Computed values

Al4GaYN6 in P3m1, no. 156
functional: SevenNet-0 (machine-learned potential)
V/N: 12.0 A^3/atom

SnAuSm in P63mc, no. 186
functional: DFT-PBEsol
V/N: 24.0 A^3/atom

ordered Cd0.5Hg0.5Se0.5Te0.5 in Pmm2, no. 25
functional: PBEsol+SOC
V/N: 31.4 A^3/atom

trigonal tellurium
functional: r²SCAN+rVV10
V/N: 34.3 A^3/atom
experiment: volume 33.99 Å³/atom (diffraction)

In7CCl12 in R-3, no. 148
functional: PET-MAD-S 1.6 (machine-learned potential)
V/N: 26.1 A^3/atom

ordered ZrSSe0.5Te0.5 in P3m1, no. 156
functional: vdW-DF
V/N: 28.0 A^3/atom

kyanite (Al2SiO5)
functional: DFT-PBEsol
V/N: 9.2 A^3/atom
experiment: volume 9.17 Å³/atom (298 K, diffraction)

Al2Ta3Ti3C4 in P3m1, no. 156
functional: MACE-MPA-0 (machine-learned potential)
V/N: 13.0 A^3/atom

ordered CuS0.5Se0.5 in P3m1, no. 156, -1% biaxial strain in the (0001) plane
functional: PET-OMat-S (machine-learned potential)
V/N: 18.3 A^3/atom

PbSi2 in P3m1, no. 156
functional: DFT-r2SCAN
V/N: 26.1 A^3/atom

Si4Ge2CSn in P3m1, P3m1 order with 8% unlike pairs
functional: DFT-PBEsol
V/N: 19.6 A^3/atom

TaTi in Cmmm, no. 65, -1.2% uniaxial strain along [100]
functional: DFT-PBE
V/N: 17.6 A^3/atom